Calculated properties

compound	symmetry	case	theory	remark	result	experiment
InGa$_{3}$Te$_{2}$Se$_{2}$	Cm, no. 8	-	r2SCAN+D3(BJ)	-	volume 28.7 Å³ per atom	-
B$_{2}$PAs	P3m1, no. 156	ε$_{biax}$ = -2.4% in the (0001) plane	SCAN	-	volume 12.0 Å³ per atom	-
BaSrNiSbO$_{6}$	F$\bar{4}$3m, no. 216	ε$_{biax}$ = -1% in the (001) plane	DFT (PBEsol)	-	density of states within about 0.2 eV of the Fermi level 0.171 states/eV per atom; energy relative to the unstrained cell 2.586 meV/atom; mean in-plane stress, positive in tension -3.188 GPa	-
Ca$_{3}$FeNb$_{2}$O$_{9}$	P$\bar{3}$m1, no. 164	-	DFT (r2SCAN)	-	density of states within about 0.4 eV of the Fermi level 0.148 states/eV per atom; spin polarisation near the Fermi level -92.45 %; largest spin moment on one atom 3.782 μB	-
PtCoGa	C2/m, no. 12	-	MACE-MPA-0 (machine-learned potential)	without LO-TO splitting	highest zone-center phonon 186 cm⁻¹	-
ordered Ga$_{0.2}$Al$_{0.8}$N	I$\bar{4}$, no. 82	+3% uniaxial strain parallel to [110]	DFT (PBEsol)	-	calculated band gap 3.07 eV	-
ZrTiSe4	P2/m	-	r2SCAN+rVV10	-	lattice constant a 6.122 Å; lattice constant b 3.679 Å; lattice constant c 6.375 Å; density 5.262 g/cm³; mean distance to the nearest neighbour 2.595 Å; β of the conventional cell 90.04 °	-
Ni$_{2}$CoAl$_{3}$	P3m1, no. 156	-	DFT (PBEsol)	-	formation energy -0.20 eV per atom	-
ZrSn2	I41/amd	-	DFT (PBEsol)	-	formation energy -0.41 eV per atom	-
ordered Ta$_{0.5}$Nb$_{0.5}$Au$_{4}$	P4/m, no. 83	-	HSEsol	-	calculated band gap 0.00 eV	-
PbH$_{3}$Br	Cmc2$_{1}$, no. 36	-	PBEsol+D3(BJ)	-	calculated smallest direct gap 2.611 eV	-
Au$_{4}$B	R$\bar{3}$m, no. 166	ε$_{biax}$ = -1.6% in the (0001) plane	DFT (r2SCAN)	-	volume 16.1 Å³ per atom	-
In$_{4}$N$_{2}$PAs	Aem2, no. 39	-	DFT (PBEsol)	-	calculated band gap 0.00 eV	-
RbMgAs	P4/nmm, no. 129	-	DFT (PBEsol)	-	elastic Debye temperature 237.7 K	-
TaPd$_{4}$Au$_{3}$	I4/mmm, no. 139	-	DFT (r2SCAN)	-	formation energy -0.28 eV per atom	-
GeRhF$_{6}$	R$\bar{3}$, no. 148	-	DFT (r2SCAN)	-	magnetic moment 0.12 μB per atom	-
Rb$_{2}$MnBr$_{4}$	I4/mmm, no. 139	-	hybrid DFT (HSE06)	not the ground state	magnetic moment 0.71 μB per atom	-
C$_{8}$O$_{4}$S$_{2}$	Pca2$_{1}$, no. 29	-	r2SCAN+D3(BJ)	-	lattice constant a 13.96 Å; lattice constant b 5.987 Å; lattice constant c 9.450 Å; density 1.885 g/cm³; mean distance to the nearest neighbour 1.323 Å	a = 14.136, b = 5.998, c = 9.688 Å (crystal structure determination, on the paper's own axes)
MnAuZn$_{6}$	P4/mmm, no. 123	alternating spin-up and spin-down (100) planes	DFT (PBEsol)	-	magnetic moment 0.00 μB per atom	-
Ba2Au3Se2Te2	I4/mmm	-	PET-OMAD-S (machine-learned potential)	without LO-TO splitting	highest zone-center phonon 198 cm⁻¹	-
ordered Sc$_{0.625}$Ga$_{0.375}$N	C222, no. 21	-	DFT (r2SCAN)	-	formation energy -1.40 eV per atom	-
KNaMnH$_{6}$	P4/nmm, no. 129	-	DFT (PBEsol)	doubtful	hole mass (harmonic mean over directions) 2.063 m_e	-
Cs$_{2}$NaAsF$_{6}$	Fm$\bar{3}$m, no. 225	-	DFT (PBEsol)	-	shear modulus (Hill average) 20.18 GPa; Young's modulus (Hill average) 51.51 GPa; elastic constant C11 62.72 GPa; elastic constant C12 26.23 GPa; elastic constant C44 21.58 GPa	-
Mo$_{4}$WAl	C2/m, no. 12	ε$_{biax}$ = +1% in the (001) plane	SevenNet-l3i5 (machine-learned potential)	-	energy relative to the unstrained cell 2.557 meV/atom; mean in-plane stress, positive in tension 2.596 GPa	-
Rb2LiAlH6	Fm-3m	-	DFT (PBEsol)	-	volume 12.7 Å³ per atom	-
C$_{6}$H$_{9}$N$_{3}$S$_{2}$	P2$_{1}$, no. 4	ε$_{biax}$ = +2.4% in the (001) plane	r2SCAN+D3(BJ)	-	electron effective mass 2.91 electron masses	-
Mg$_{4}$HgS$_{4}$Te	Cm, no. 8	-	DFT (PBEsol)	-	formation energy -1.08 eV per atom	-
CaEuFe$_{4}$Si$_{4}$	Cmmm, no. 65	-	PBEsol+SOC	-	calculated band gap 0.00 eV	-
Fe$_{5}$GaAl$_{2}$	P4/mmm, no. 123	-	DFT (PBEsol)	-	formation energy -0.22 eV per atom	-
USbSe	P4/nmm	-	LDA (VWN)	-	magnetic moment 0.84 μB per atom	saturation moment per atom 0.56 μB (5 K, spontaneous moment from easy-axis magnetisation)
Hg3Sn2Se2Te3	C2/m	-	DFT-LDA	-	calculated band gap 0.00 eV	-
Mg3As2	C2/m	-	hybrid DFT (HSE06)	-	calculated band gap 1.66 eV	Mg3As2 (cubic, Ia-3): band gap 2.6 eV